DFT results

## SrGeOS2 (P2_12_12_1, #19)
HSE results
computed band-gap energy: 4.39 eV
experimental value: band gap 3.9 eV (298 K, UV-vis diffuse reflectance)

## Mn3O5F (C2/m, #12)
r²SCAN+U results
computed band-gap energy: 0.00 eV